nickel orthosilicate (No. 227) by PBEsol => lattice constant a 8.021 Å [experimental value: a = 8.045 Å (293 K, diffraction)]